Relaxed structures from a DFT study of Li on Sr's site in SrBi2Ta2O9 (Cmc21)

They can include metastable forms and reference structures, such as a clean host or a free molecule. Learned potentials proposed many of the starting structures, and made any amorphous part.

A periodic cell (Bi16LiO72Sr7Ta16, net moment 1 μB), relaxed in HSE06 with forces of up to 0.11 eV/Å left:
112
Lattice="0 0 -11.1166 0 11.1055 -5.5583 12.5713 -2.7764 0" pbc="T T T"
O 10.362 8.34 -15.472
O 1.64 8.394 -15.476
O 6.29 8.447 -15.126
O 8.672 4.56 -14.177
O 3.905 7.354 -14.176
O 0.007 6.7 -14.112
Ta 10.506 4.182 -14.03
Ta 2.072 6.958 -14.029
Sr 0.003 9.741 -14.001
Bi 5.007 3.934 -13.453
Bi 7.545 6.718 -13.477
Bi 5.042 9.509 -13.472
O 2.121 5.499 -12.755
O 10.472 2.733 -12.743
O 10.893 5.526 -12.674
O 1.685 8.294 -12.668
O 10.508 8.3 -12.719
O 1.646 2.733 -12.643
O 6.308 5.386 -12.35
O 6.261 8.162 -12.352
O 6.264 2.617 -12.336
O 8.686 0.99 -11.366
O 3.896 3.75 -11.355
O 8.655 6.549 -11.375
O 3.925 9.327 -11.375
O 0.008 4.463 -11.347
O 0.004 9.945 -11.299
Ta 10.528 1.372 -11.247
Ta 2.058 4.151 -11.244
Ta 10.485 6.949 -11.235
Sr 0.003 6.96 -11.225
Ta 2.087 9.726 -11.234
Li 0.007 1.966 -10.753
Bi 7.559 -1.199 -10.676
Bi 5.024 1.57 -10.682
Bi 7.532 4.334 -10.702
Bi 5.024 7.128 -10.716
O 2.199 0.026 -9.933
O 10.964 0.024 -9.9
O 1.617 2.812 -9.89
O 10.502 2.81 -9.935
O 2.085 5.6 -9.948
O 10.879 5.576 -9.883
O 1.698 8.361 -9.879
O 10.455 8.362 -9.933
O 6.321 0.14 -9.563
O 6.247 2.919 -9.569
O 6.308 5.694 -9.591
O 6.278 8.455 -9.58
O 8.685 -0.942 -8.593
O 0.002 1.124 -8.593
O 3.895 1.812 -8.596
O 8.647 4.526 -8.58
O 3.93 7.32 -8.588
Ta 10.519 -1.371 -8.49
Ta 2.053 1.402 -8.491
Ta 10.486 4.186 -8.454
O 0.006 6.732 -8.512
Ta 2.095 6.964 -8.453
Sr -0.001 9.713 -8.458
Sr 0.003 4.218 -8.431
Bi 7.502 6.724 -7.964
Bi 5.091 9.531 -7.966
Bi 7.548 1.189 -7.902
Bi 4.997 3.937 -7.906
O 2.068 -0.043 -7.177
O 10.486 2.721 -7.169
O 2.1 5.489 -7.181
O 10.518 8.227 -7.164
O 10.908 -0.034 -7.105
O 1.67 2.735 -7.103
O 10.867 5.529 -7.079
O 1.711 8.3 -7.073
O 6.344 -0.175 -6.784
O 6.228 2.608 -6.775
O 6.299 5.391 -6.801
O 6.27 8.169 -6.822
O 8.657 0.989 -5.791
O 3.915 3.745 -5.79
O 0.004 4.398 -5.758
O 8.569 6.556 -5.763
O 4.011 9.355 -5.76
Sr 0.002 1.368 -5.674
Ta 10.5 1.362 -5.681
Ta 2.079 4.138 -5.678
Sr 0.004 6.897 -5.695
Ta 10.36 6.947 -5.673
Ta 2.216 9.726 -5.676
O 0 9.965 -5.677
Bi 7.58 -1.191 -5.136
Bi 4.993 1.556 -5.094
Bi 7.499 4.308 -5.145
Bi 5.06 7.11 -5.142
O 2.128 0.046 -4.394
O 10.494 2.826 -4.4
O 2.092 5.614 -4.413
O 10.94 5.609 -4.362
O 10.887 0.029 -4.313
O 1.689 2.816 -4.306
O 6.32 0.106 -3.992
O 6.239 2.892 -4
O 6.293 5.662 -4.012
O 0.009 1.115 -3.09
O 8.696 -1.002 -2.985
O 3.886 1.756 -2.999
Ta 10.541 -1.372 -2.854
Ta 2.024 1.401 -2.852
Sr 0.004 4.18 -2.897
Bi 7.575 1.175 -2.334
O 2.061 -0.113 -1.622
O 10.941 -0.036 -1.533
O 6.343 -0.163 -1.236

A periodic cell (Bi16LiO72Sr7Ta16, charge +1), relaxed in DD-RSH-CAM with forces of up to 0.11 eV/Å left:
112
Lattice="0 0 -11.1166 0 11.1055 -5.5583 12.5713 -2.7764 0" pbc="T T T"
O 0.633 10.884 -16.284
O 10.447 8.292 -15.45
O 6.267 8.476 -15.116
O 8.703 4.539 -14.234
O 3.879 7.344 -14.186
O 0 6.723 -14.117
Ta 10.532 4.166 -14.032
Ta 2.058 6.962 -14.022
Sr 12.568 6.971 -14.022
Bi 5.006 3.92 -13.405
Bi 7.531 6.719 -13.406
Bi 5.042 9.509 -13.427
O 2.076 5.499 -12.754
O 10.501 2.76 -12.72
O 10.875 5.544 -12.703
O 1.673 8.3 -12.694
O 10.482 8.319 -12.688
O 6.215 8.118 -12.35
O 6.276 2.606 -12.342
O 6.333 5.35 -12.331
O 8.722 0.99 -11.388
O 3.852 3.733 -11.391
O 0.003 4.455 -11.36
O 8.656 6.563 -11.373
O 3.904 9.305 -11.386
Ta 2.023 4.099 -11.271
Sr 12.554 4.18 -11.261
Ta 10.479 6.946 -11.256
Ta 2.071 9.729 -11.264
O 0.002 9.939 -11.313
Ta 10.559 1.352 -11.235
Li 12.552 -0.984 -11.081
Bi 7.501 4.32 -10.665
Bi 4.988 7.162 -10.688
Bi 7.564 -1.203 -10.623
Bi 5.026 1.545 -10.642
O 1.885 0.016 -10.035
O 2.065 5.575 -9.952
O 10.986 -0.021 -9.928
O 1.587 2.804 -9.889
O 10.524 2.762 -9.893
O 10.869 5.547 -9.913
O 10.517 8.31 -9.892
O 1.682 8.357 -9.913
O 6.356 0.168 -9.559
O 6.198 2.936 -9.57
O 6.298 5.71 -9.582
O 6.249 8.465 -9.576
O 3.817 1.612 -8.733
O 8.704 -0.968 -8.632
O 12.566 3.958 -8.555
O 8.678 4.523 -8.572
Sr 12.536 6.943 -8.597
O 3.856 7.339 -8.596
Ta 10.528 -1.388 -8.506
Ta 10.497 4.184 -8.462
Ta 2.051 6.901 -8.528
O 12.563 -1.622 -8.419
Sr 12.533 1.433 -8.44
Ta 1.98 1.466 -8.428
Bi 7.441 6.731 -7.987
Bi 7.535 1.182 -7.859
Bi 5.119 9.552 -7.945
Bi 5.014 3.958 -7.832
O 2.07 -0.067 -7.221
O 2.046 5.528 -7.166
O 10.857 -0.007 -7.127
O 1.724 2.763 -7.105
O 10.529 2.768 -7.123
O 10.926 5.584 -7.083
O 10.647 8.237 -7.095
O 1.577 8.323 -7.103
O 6.389 -0.23 -6.784
O 6.177 2.547 -6.794
O 6.307 5.355 -6.826
O 6.216 8.13 -6.835
O 8.662 0.998 -5.766
O 3.903 3.792 -5.789
O 0.009 4.347 -5.769
Ta 2.194 9.59 -5.816
Sr 12.548 -1.397 -5.674
Ta 10.503 1.343 -5.68
Sr 12.544 4.075 -5.701
O 8.542 6.603 -5.737
Ta 10.296 6.917 -5.68
O 3.989 9.395 -5.726
Ta 2.074 4.167 -5.642
Bi 7.593 -1.164 -5.087
Bi 7.499 4.29 -5.059
Bi 5.074 7.109 -5.081
Bi 4.986 1.558 -5.032
O 2.106 0.062 -4.45
O 10.549 2.798 -4.38
O 2.049 5.614 -4.399
O 10.98 5.621 -4.412
O 1.642 8.377 -4.407
O 10.883 0.001 -4.318
O 1.699 2.822 -4.32
O 6.337 0.116 -3.98
O 6.225 2.907 -3.999
O 6.319 5.681 -4.005
O 0.04 1.119 -3.093
O 8.741 -1.06 -2.973
O 3.877 1.788 -3.03
Ta 2.03 1.366 -2.873
Sr -0.001 4.176 -2.914
Ta 10.567 -1.396 -2.841
Bi 7.598 1.179 -2.261
O 2.182 -0.164 -1.728
O 10.972 -0.042 -1.54
O 1.624 2.688 -1.524
O 6.389 -0.19 -1.234

A periodic cell (Bi16LiO72Sr7Ta16, charge -1), relaxed in DD-RSH-CAM with forces of up to 0.19 eV/Å left:
112
Lattice="0 0 -11.1166 0 11.1055 -5.5583 12.5713 -2.7764 0" pbc="T T T"
O 10.438 8.341 -15.489
O 1.67 8.353 -15.451
O 6.223 8.519 -15.123
O 8.678 4.541 -14.153
O 3.894 7.319 -14.154
O 0.001 6.697 -14.11
Ta 10.512 4.182 -14.03
Ta 2.061 6.96 -14.03
Sr 0.001 9.729 -14.024
Bi 5.011 3.946 -13.404
Bi 7.539 6.729 -13.413
Bi 5.034 9.516 -13.399
O 10.498 2.713 -12.751
O 2.076 5.489 -12.753
O 10.898 5.508 -12.674
O 1.675 8.285 -12.674
O 10.52 8.282 -12.747
O 6.218 8.127 -12.351
O 6.216 2.58 -12.345
O 6.348 5.355 -12.348
O 8.703 0.968 -11.368
O 3.867 3.74 -11.375
O 0.001 4.446 -11.351
O 8.679 6.559 -11.383
O 3.895 9.346 -11.385
Ta 10.536 1.367 -11.253
Ta 2.036 4.144 -11.252
O 0.001 9.94 -11.332
Sr 0.001 6.946 -11.238
Ta 10.507 6.948 -11.243
Ta 2.064 9.725 -11.242
Li 0.001 1.886 -10.747
Bi 7.553 -1.176 -10.622
Bi 5.021 1.596 -10.628
Bi 7.543 4.376 -10.632
Bi 5.039 7.151 -10.622
O 10.503 2.798 -9.957
O 2.074 5.575 -9.958
O 10.488 8.372 -9.973
O 2.132 0.013 -9.932
O 10.973 0.016 -9.908
O 1.601 2.794 -9.907
O 10.892 5.582 -9.899
O 1.684 8.359 -9.898
O 6.35 0.192 -9.564
O 6.215 2.973 -9.574
O 6.353 5.743 -9.573
O 6.227 8.527 -9.568
O 8.706 -0.963 -8.616
O 0 1.127 -8.577
O 3.868 1.811 -8.616
O 8.682 4.547 -8.592
O 0.003 6.698 -8.588
O 3.895 7.325 -8.585
Ta 10.536 -1.377 -8.492
Ta 2.037 1.4 -8.493
Ta 10.515 4.18 -8.465
Ta 2.06 6.956 -8.464
Sr 0.001 4.204 -8.44
Sr 0.001 9.728 -8.447
Bi 5.024 3.955 -7.85
Bi 7.548 1.179 -7.842
Bi 7.575 6.728 -7.82
Bi 5.005 9.499 -7.822
O 2.051 -0.046 -7.19
O 10.516 2.719 -7.191
O 2.06 5.494 -7.192
O 10.471 8.223 -7.227
O 10.912 -0.042 -7.118
O 1.659 2.733 -7.118
O 10.918 5.492 -7.117
O 1.657 8.268 -7.115
O 6.367 -0.204 -6.79
O 6.204 2.574 -6.791
O 6.361 5.353 -6.787
O 6.227 8.134 -6.778
O 8.685 1.006 -5.819
O 3.887 3.771 -5.819
O 0.001 4.403 -5.784
O 8.704 6.524 -5.833
O 3.87 9.305 -5.83
O 0 9.913 -5.764
Sr 0 1.367 -5.676
Ta 10.519 1.369 -5.686
Ta 2.055 4.144 -5.685
Sr 0.001 6.933 -5.673
Ta 10.547 6.967 -5.685
Ta 2.028 9.743 -5.685
Bi 7.548 4.374 -5.072
Bi 5.018 7.157 -5.07
Bi 7.568 -1.18 -5.039
Bi 5.009 1.594 -5.046
O 2.08 0.044 -4.415
O 10.512 2.818 -4.407
O 2.062 5.594 -4.408
O 10.903 0.038 -4.336
O 1.667 2.814 -4.335
O 10.902 5.575 -4.334
O 6.366 0.203 -4.002
O 6.204 2.973 -4.004
O 6.356 5.747 -4.017
O -0.001 1.125 -3.091
O 8.71 -0.987 -3.028
O 3.861 1.785 -3.03
Ta 10.555 -1.375 -2.862
Ta 2.018 1.401 -2.862
Sr 0 4.186 -2.898
Bi 7.556 1.172 -2.283
O 2.098 -0.107 -1.67
O 10.932 -0.042 -1.553
O 1.638 2.733 -1.554
O 6.351 -0.193 -1.224

A periodic cell (Bi16LiO72Sr7Ta16, net moment 1 μB), relaxed in DD-RSH-CAM with forces of up to 0.18 eV/Å left:
112
Lattice="0 0 -11.1166 0 11.1055 -5.5583 12.5713 -2.7764 0" pbc="T T T"
O 10.393 8.322 -15.467
O 6.259 8.487 -15.128
O 8.695 4.549 -14.194
O 3.882 7.343 -14.196
O 0.007 6.715 -14.125
Ta 10.524 4.183 -14.038
Ta 2.055 6.959 -14.035
Sr 0.004 9.744 -14.025
Bi 5.008 3.927 -13.401
Bi 7.545 6.704 -13.423
Bi 5.038 9.499 -13.417
O 1.659 2.756 -12.674
O 10.507 2.756 -12.734
O 2.085 5.525 -12.74
O 10.898 5.536 -12.7
O 1.679 8.307 -12.695
O 10.538 8.315 -12.715
O 6.346 5.337 -12.351
O 6.219 8.111 -12.358
O 6.229 2.569 -12.34
O 8.707 1.007 -11.379
O 3.875 3.763 -11.369
O 0.008 4.44 -11.359
O 8.681 6.561 -11.397
O 3.899 9.333 -11.391
Ta 10.541 1.377 -11.253
O 0.004 9.933 -11.313
Ta 2.046 4.155 -11.248
Ta 10.506 6.949 -11.242
Sr 0.003 6.956 -11.243
Ta 2.068 9.726 -11.24
Li 0.006 2 -10.742
Bi 5.019 7.136 -10.66
Bi 7.563 -1.194 -10.622
Bi 5.021 1.578 -10.627
Bi 7.535 4.336 -10.647
O 2.172 0.002 -9.92
O 10.966 0.02 -9.919
O 1.614 2.803 -9.911
O 10.535 2.797 -9.931
O 2.052 5.582 -9.937
O 10.886 5.568 -9.903
O 10.494 8.345 -9.931
O 1.689 8.35 -9.901
O 6.354 0.179 -9.569
O 6.216 2.956 -9.574
O 6.345 5.733 -9.593
O 6.244 8.494 -9.585
O 8.711 -0.954 -8.613
O 0.003 1.138 -8.602
O 3.87 1.805 -8.613
O 8.673 4.516 -8.599
O 3.901 7.314 -8.607
Ta 10.539 -1.375 -8.497
Ta 2.037 1.399 -8.497
Ta 10.506 4.186 -8.461
O 0.005 6.747 -8.524
Sr 12.57 6.942 -8.473
Ta 2.075 6.966 -8.458
Sr 0.005 4.223 -8.441
Bi 7.503 6.712 -7.911
Bi 5.094 9.521 -7.918
Bi 7.548 1.176 -7.847
Bi 4.991 3.92 -7.85
O 2.038 -0.023 -7.166
O 10.522 2.741 -7.162
O 2.063 5.514 -7.168
O 10.524 8.246 -7.158
O 10.912 -0.025 -7.127
O 1.667 2.747 -7.127
O 10.87 5.54 -7.101
O 1.704 8.315 -7.096
O 6.381 -0.224 -6.791
O 6.194 2.559 -6.782
O 6.333 5.343 -6.806
O 6.231 8.124 -6.832
O 8.683 0.991 -5.808
O 3.889 3.752 -5.808
O 0.004 4.386 -5.771
O 8.589 6.564 -5.77
O 3.99 9.364 -5.776
Sr 0.003 1.366 -5.682
Ta 10.519 1.36 -5.685
Ta 2.059 4.135 -5.683
Sr 0.004 6.895 -5.706
Ta 10.372 6.947 -5.68
Ta 2.204 9.726 -5.682
O 0 9.96 -5.695
Bi 7.587 -1.176 -5.078
Bi 7.501 4.319 -5.088
Bi 5.062 7.122 -5.087
Bi 4.99 1.56 -5.04
O 2.088 0.023 -4.383
O 10.529 2.806 -4.393
O 2.058 5.59 -4.399
O 10.939 5.597 -4.385
O 1.643 8.378 -4.384
O 10.896 0.018 -4.337
O 1.682 2.801 -4.33
O 6.35 0.146 -3.994
O 6.204 2.928 -4.001
O 6.321 5.694 -4.012
O 0.007 1.13 -3.088
O 8.722 -1.008 -3.019
O 3.86 1.748 -3.022
Ta 10.557 -1.373 -2.856
Ta 2.008 1.401 -2.854
Sr 0.003 4.185 -2.911
Bi 7.582 1.168 -2.284
O 2.046 -0.088 -1.609
O 10.927 -0.016 -1.562
O 6.384 -0.204 -1.243
